DFT results

Cu2CoCrO4 in P-3m1, spins 120° spiral
functional: PBEsol
maximum site-projected spin moment: 2.774 μB
E − E(FM start): -0.514 meV per Cr atom

USbTe in P4/nmm, tetragonal
functional: HSE03
magnetic moment per atom: 0.90 Bohr magnetons per atom
measured: saturation moment per atom = 0.6433 μB (2 K, vibrating-sample magnetometry)

H3PO4 (phosphoric acid) in Cm, monoclinic
functional: r2SCAN+D3(BJ)
calculated min. direct gap: 7.005 eV

W4IrRhAl6 in P-3m1
functional: HSE06
remark: doubtful: it includes the strain energy of another functional's geometry
E_form: -0.39 eV/atom

MgGe12, sheet
functional: PBEsol
density of states N(E) averaged over approximately E_F ± 0.2 eV: 0.475 states/eV per atom

La2Hg6SiGe in Amm2, orthorhombic
functional: HSE06
density of states N(E) averaged over approximately E_F ± 0.2 eV: 0.233 states/eV per atom

C6H10Cl4N4Ni in P-1, triclinic
functional: rVV10
cell volume per atom: 12.0 Å3/atom

C4I2F6Te in C2/c
functional: AM05
calculated min. direct gap: 2.146 eV

Pd3CuIn2 in P3m1, trigonal
functional: HISS
remark: doubtful
density of states N(E) averaged over approximately E_F ± 0.2 eV: 0.294 states/eV per atom

CsSbF4 (cesium tetrafluoroantimonate(III)) in C2, monoclinic
functional: PET-MAD-S 1.6 (machine-learned potential)
cell volume per atom: 21.9 Å3/atom
measured: CsSbF4 (Pbam): volume = 20.03 Å³/atom (diffraction)

Zn2In2S2Se3 in P-3m1, trigonal
functional: r2SCAN+D3(BJ)
B_0: 41 GPa

NaCl-type tin arsenide
functional: HSE06
density of states N(E) averaged over approximately E_F ± 0.2 eV: 0.296 states/eV per atom
average electron speed at the Fermi level: 15.82 10⁵ m/s

W3Se2Te4 in P-6m2, hexagonal, ε_biax = +2% in the (0001) plane
functional: N12-SX
calculated min. direct gap: 0.440 eV

MgSnS3 in C2/c, monoclinic
functional: MACE-MPA-0 (machine-learned potential)
G_H: 20.55 GPa
polycrystalline Young's modulus (Hill): 53.46 GPa
polycrystalline Poisson's ratio ν (Hill average): 0.301
longitudinal wave speed c_L in a polycrystal: 4.609 km/s
shear sound speed (polycrystalline): 2.460 km/s
elastic Debye temperature θ_D: 286.1 K

V2O5 (vanadium(V) oxide) in I4/mmm, tetragonal
functional: r2SCAN+rVV10
conduction-band effective mass: 0.94 m0

rock-salt ZrN in Fm-3m
functional: MN15-L
calculated energy gap: 0.00 eV
measured: band gap = 0 eV (a metal, no gap)

NiAgIr6 in P4/mmm
functional: r2SCAN+SOC
density of states N(E) averaged over approximately E_F ± 0.2 eV: 1.035 states/eV per atom
maximum site-projected spin moment: 0.958 μB
maximum absolute m_orb over all atomic sites: 0.132 μB

PuSb (plutonium monoantimonide) in P6_3/mmc, hexagonal
functional: PBEsol
cell volume per atom: 30.0 Å3/atom
measured: PuSb (Fm-3m): volume = 30.39 Å³/atom (diffraction)

Cu2Se3 in Cmcm, +0.8% biaxial strain in the (010) plane
functional: rev-vdW-DF2
density of states N(E) averaged over approximately E_F ± 0.2 eV: 0.481 states/eV per atom
elastic strain energy: 0.272 meV atom⁻¹
average in-plane stress (tensile positive): 0.476 GPa

TiMnCoSn in F-43m, cubic
functional: PET-OMat-S (machine-learned potential)
min. optical phonon freq. at Γ (imag. as negative): 218.6 cm⁻¹

Sc5Zn4Al in P4/mmm
functional: PBEsol
calculated energy gap: 0.00 eV

Pb7Se6Te in R3m, rhombohedral
functional: r2SCAN
reciprocal of the direction-averaged inverse hole effective mass: 0.714 m0

CdHgSSe in P3m1, trigonal
functional: LDA
E_form: -0.38 eV/atom

NiIn5 in I4/mcm, tetragonal, ε_biax = -0.75% in the (001) plane
functional: PBEsol
density of states N(E) averaged over approximately E_F ± 0.4 eV: 0.360 states/eV per atom
elastic strain energy: 0.393 meV atom⁻¹
average in-plane stress (tensile positive): -0.608 GPa